hybrid DFT (HSE06) predicts that wurtzite-derived Mg2SbN3 in #36 has a calculated minimum direct band gap of 2.698 eV.
PBE0-1/3+SOC gives NaBrF2 in #194 a calculated minimum direct band gap of 4.657 eV.
hybrid DFT (HSE06) gives Sc2PbTiO6 in #146 a calculated minimum direct band gap of 3.978 eV.
hybrid DFT (HSE06) gives PbBi2SnO6 in #146 a calculated minimum direct band gap of 3.545 eV.
DD-RSH-CAM predicts that Ba2ZrSnO6 in #225 has a calculated minimum direct band gap of 7.091 eV. Experiment gives BaZr0.5Sn0.5O3 (alloy, Pm-3m) a band gap of 4.2 eV (UV-vis diffuse reflectance at room temperature).
HISS gives K3Ta2BiO9 in #164 ((0001)-plane biaxial strain: +2.25%) a calculated minimum direct band gap of 4.159 eV, a strain energy of 14.56 meV atom⁻¹ and a half-trace of the in-plane stress tensor (compression negative) of 7.869 GPa.
hybrid DFT (HSE06) gives YCuSnSe2S in #9 ((100)-plane biaxial strain: -1.2%) a calculated minimum direct band gap of 2.298 eV.
WC predicts that Cs2PtF4Cl2 in I4/mmm (+2% uniaxial strain along [001]) has a calculated minimum direct band gap of 1.816 eV.
DD-RSH-CAM predicts that rock-salt calcium monoselenide in #225 (+0.5% uniaxial deformation along [111]) has a calculated minimum direct band gap of 4.553 eV. Measurements on unstrained CaSe (NaCl type, Fm-3m) find a smallest direct gap of 4.9 eV (single crystal, 2 K, direct gap at X point).
HSE12s gives ScSbSeTe2 in #12 a calculated minimum direct band gap of 1.443 eV.
DD-r2SCANH predicts that MgAl2GeN4 in #82 has a calculated minimum direct band gap of 5.158 eV.
DSH gives 15R-zinc monosulfide (uniaxial strain ∥ [1-100]: -4.5%, transverse dimensions constant) a calculated minimum direct band gap of 4.058 eV. When unstrained ZnS (sphalerite, F-43m) is measured, the band gap is 3.6 eV.
hybrid DFT (HSE06) gives Ga4Al3NP6 in R3m a calculated minimum direct band gap of 1.176 eV.
DD-r2SCANH predicts that Li2Sr2PAs in P-6m2 has a calculated minimum direct band gap of 2.317 eV.
hybrid DFT (HSE06) gives Ti2N2O in #139 (same cell size and shape as Zr2N2O) a calculated minimum direct band gap of 2.147 eV.
hybrid DFT (HSE06) predicts that ordered K0.5Li0.5BeSb in #164 has a calculated minimum direct band gap of 1.801 eV.